MnNb4S8 (P63/mmc): theory against experiment

Net moment
- experiment: 0.323 μB/atom (at 2 K, by magnetometry, on a single crystal)
- experiment: 0.3231 μB (saturation moment per atom, 2H-NbS2 intercalate with 2a x 2a Mn superstructure, single crystal, 2 K, SQUID-VSM magnetometry)
- calculated, r2SCAN: 0.287 μB/atom

Volume
- experiment: 18.39 Å³/atom (diffraction)
- calculated, r2SCAN: 18.75 Å³/atom